compound	symmetry	case	experiment	functional	remark	result
NbIr3	P63/mmc	-	NbIr3 (Pm-3m): volume 14.75 Å³/atom (diffraction)	SCAN	-	volume 14 Å3/atom
GeSi2N4	Fd-3m	at 7.5 GPa	-	PBEsol+D3(BJ)	-	computed E_g (direct) 3.364 eV
CeIrCoO6	P312	-	-	MACE-MPA-0 (machine-learned potential)	-	lowest optical phonon frequency at Γ (imaginary shown as negative) 119.0 cm-1
SnGe2Sb2Te6	R3m	at 4 GPa	-	LDA	-	computed energy band gap 0.0 eV
NaBaTeF	P4/nmm	-	-	r2SCAN	-	E_f -2.5 eV atom⁻¹
tetragonal ordered Ta0.5Nb0.5W3	P4/mmm	-	-	mBEEF	-	E_f -0.1 eV atom⁻¹
monoclinic Ga2InAlN2As2	Pm	+4.5% biaxial strain in the (001) plane, other dimensions held	-	PBEsol+D3(BJ)	-	computed energy band gap 0.0 eV
Mg4BiSbAs2O12	Amm2	-	-	r2SCAN+D4	-	electron band mass 0.82 m₀
CdPbGeO4	Pmc21	+1.6% biaxial strain in the (100) plane, other dimensions held	-	r2SCAN	-	DOS near E_F (about ±0.4 eV) 0.107 states/eV per atom; E(ε) − E(0) 3.616 meV atom⁻¹; mean in-plane normal stress in the tension-positive convention 2.504 GPa
tetragonal ordered CaS0.25Se0.75	P4/mmm	-	-	PBEsol	-	volume 25 Å3/atom
Be2SnSiAs4	I-4	-	-	r2SCAN	-	m_h* (harmonic average over directions) 0.204 m₀
CuAl2AsSe2	I-4m2	-	-	PBEsol	doubtful	static relative permittivity 11